First-principles data

WGe2 (tungsten digermanide) in Pnma by r2SCAN meta-GGA => vibrational contribution to the free energy at 50 K 35 meV per atom, vibrational contribution to the free energy at 100 K 32 meV per atom, vibrational contribution to the free energy at 200 K 17 meV per atom, vibrational contribution to the free energy at 298 K -8 meV per atom, vibrational contribution to the free energy at 600 K -130 meV per atom, vibrational contribution to the free energy at 1000 K -349 meV per atom
Ni2LiP3O10 in P2_1/m, 600 K by r2SCAN+U => lattice thermal conductivity (k_L) 2.9 W m-1 K-1, monoisotopic lattice thermal conductivity 2.9 W m-1 K-1, lattice thermal conductivity of a polycrystal with 100 nm grains 2.5 W m-1 K-1, thermal diffusivity of the lattice 0.87 mm²/s, constant-volume volumetric heat capacity ρc_v 3.36 MJ/(m³ K), C_v-weighted anharmonic phonon linewidth as % of frequency 4.7
PdNiMgF6 in P4_2nm, 300 K by r2SCAN+U => heat-carrier mean free path (median) 28 nm, median group velocity of heat-carrying phonons 2.6 km/s, median relaxation time of heat-carrying phonons 9.7 ps
CrB2 (chromium diboride) in P6_3/mmc by r2SCAN meta-GGA => dω/dP of the highest-frequency phonon 5.1 cm-1/GPa, Grüneisen parameter of the highest-frequency mode 1.39, γ_min for phonon modes with ω ≥ 50 cm-1 1.12, K_0 284 GPa [experimental value: CrB2 (P6/mmm): bulk modulus 228 GPa]
CsHoS2 in R-3m by r2SCAN and r2SCAN+rVV10 => frequency of the highest polar LO mode 295 cm⁻¹
Y3Pd4 in R-3 by r2SCAN meta-GGA => electrical resistivity along the a axis at 300 K 36 μΩ·cm, electrical resistivity along the c axis at 300 K 31 μΩ·cm
Zn2CdMg2Te5 in I-4m2, 300 K by r2SCAN+rVV10 => a-axis lattice thermal conductivity of a single 100 nm grain 3.7 W m-1 K-1, intragranular κ_lat along the b axis (grain size 100 nm) 3.7 W m-1 K-1, single-grain lattice thermal conductivity κ_l (c axis, 100 nm grain) 1.6 W m-1 K-1
Mn4Mg3O7 in Immm by r2SCAN+U (remark: without LO-TO splitting) => ω_max(Γ) 594 cm⁻¹
LaScB2O6 in R-3, negative charge carriers (e⁻) by r2SCAN + spin-orbit coupling (remark: The electrons are so heavy that they may hop rather than move in bands, which the calculation assumes) => Seebeck coefficient α for a doping density of 1e+18/cm³ at 300 K -828 μV K⁻¹, Seebeck coefficient α for a doping density of 1e+19/cm³ at 300 K -630 μV K⁻¹, Seebeck coefficient α for a doping density of 1e+20/cm³ at 300 K -431 μV K⁻¹, Seebeck coefficient α for a doping density of 1e+21/cm³ at 300 K -232 μV K⁻¹
In2CuAsS2 in I-4m2 by r2SCAN meta-GGA => volume 24 Å^3/atom
Sr2TiO4 in P21/c by r2SCAN meta-GGA => frequency of the highest polar LO mode 859 cm⁻¹
Pd2Ta in Immm, 600 K by r2SCAN meta-GGA => 100 × F_cubic/F_harmonic at classical thermal displacements 21, Γ_4ph as a percentage of Γ_total for heat-carrying phonons 14, percentage contribution of tunneling to thermal conductivity 3
V4SiTe4S4 in F-43m by r2SCAN and PBEsol+U => elastic modulus c11 70.2 GPa, elastic modulus c12 26.8 GPa, elastic modulus c44 37.5 GPa
CuO (copper(II) oxide) in I4/m, 600 K by r2SCAN meta-GGA => lattice thermal conductivity (k_L) 11 W m-1 K-1, monoisotopic lattice thermal conductivity 11 W m-1 K-1, lattice thermal conductivity of a polycrystal with 100 nm grains 7.0 W m-1 K-1, thermal diffusivity of the lattice 3.2 mm²/s, constant-volume volumetric heat capacity ρc_v 3.46 MJ/(m³ K), C_v-weighted anharmonic phonon linewidth as % of frequency 2.6
FeVP in Pnma by r2SCAN meta-GGA => V rms displacement from equilibrium along a, ⟨u_a²⟩^(1/2), at 298 K 0.058 Å, r.m.s. amplitude of vibration of vanadium parallel to the b axis at 298 K 0.077 Å, u_rms,∥c(V, 298 K) 0.057 Å, Fe rms displacement from equilibrium along a, ⟨u_a²⟩^(1/2), at 298 K 0.052 Å, r.m.s. amplitude of vibration of iron parallel to the b axis at 298 K 0.053 Å, u_rms,∥c(Fe, 298 K) 0.054 Å
Pr2BC in C2/m by r2SCAN+rVV10 => centroid of the Pr-projected phonon DOS 110 cm⁻¹, centroid of the B-projected phonon DOS 565 cm⁻¹, centroid of the C-projected phonon DOS 505 cm⁻¹
Nb2C in P-3m1, at 300 K by r2SCAN meta-GGA => median group velocity of heat-carrying phonons along the direction of highest thermal conductivity 2.0 km/s, median lifetime of phonons carrying heat along the best-conducting direction 44 ps
Co2LaGe2 in I4/mmm by r2SCAN meta-GGA => centroid of the La-projected phonon DOS 107 cm⁻¹, centroid of the Co-projected phonon DOS 190 cm⁻¹, centroid of the Ge-projected phonon DOS 179 cm⁻¹
Sn(IO3)4 (tin(IV) iodate) in P-1, 300 K by r2SCAN+rVV10 => 100 × F_cubic/F_harmonic at classical thermal displacements 16, Γ_4ph as a percentage of Γ_total for heat-carrying phonons 22, percentage contribution of tunneling to thermal conductivity 19
HgAsP in P3m1, p-type carriers by r2SCAN + spin-orbit coupling (remark: The undoped crystal's own electrons and holes change the coefficient by 10 μV/K or more up to 10¹⁹ per cm³ at 600 K and up to 10¹⁹ at 900 K, and the second set's often at heavier doping and lower temperature too. Those values, of which some even have their sign reversed, hang on the gap, and on giving electrons and holes the same relaxation time. r2SCAN usually makes a gap too narrow. HSE06 gives these bands a gap of 0.61 eV) => Seebeck coefficient α for a doping density of 1e+18/cm³ at 900 K -106 μV K⁻¹, Seebeck coefficient α for a doping density of 1e+19/cm³ at 900 K 106 μV K⁻¹, Seebeck coefficient α for a doping density of 1e+20/cm³ at 900 K 259 μV K⁻¹, Seebeck coefficient α for a doping density of 1e+21/cm³ at 900 K 110 μV K⁻¹
HfZrTiNi2Pd2As4 in Pm, holes by HSE06 + spin-orbit coupling => Seebeck coefficient α for a doping density of 1e+18/cm³ at 900 K -7 μV K⁻¹, Seebeck coefficient α for a doping density of 1e+19/cm³ at 900 K -6 μV K⁻¹, Seebeck coefficient α for a doping density of 1e+20/cm³ at 900 K 2 μV K⁻¹, Seebeck coefficient α for a doping density of 1e+21/cm³ at 900 K 44 μV K⁻¹
Li4Be3P3O12Br in P-43n, 600 K by r2SCAN meta-GGA => lattice thermal conductivity (k_L) 4.9 W m-1 K-1, monoisotopic lattice thermal conductivity 4.9 W m-1 K-1, lattice thermal conductivity of a polycrystal with 100 nm grains 3.4 W m-1 K-1, thermal diffusivity of the lattice 1.6 mm²/s, constant-volume volumetric heat capacity ρc_v 3.08 MJ/(m³ K), C_v-weighted anharmonic phonon linewidth as % of frequency 2.7
orthorhombic lanthanum lutetium oxide by r2SCAN meta-GGA => compliance coefficient S11 (0 K) 5.11 1/TPa, compliance coefficient S22 (0 K) 6.08 1/TPa, compliance coefficient S33 (0 K) 5.30 1/TPa, compliance coefficient S12 (0 K) -1.56 1/TPa, compliance coefficient S13 (0 K) -1.66 1/TPa, compliance coefficient S23 (0 K) -1.72 1/TPa
Zn2TeSe in P3m1 by r2SCAN and r2SCAN+rVV10 (remark: signs depend on the cell's orientation) => r33^ion -0.29 pm/V, r13^ion -0.29 pm/V, r51^ion -0.20 pm/V, r22^ion -0.04 pm/V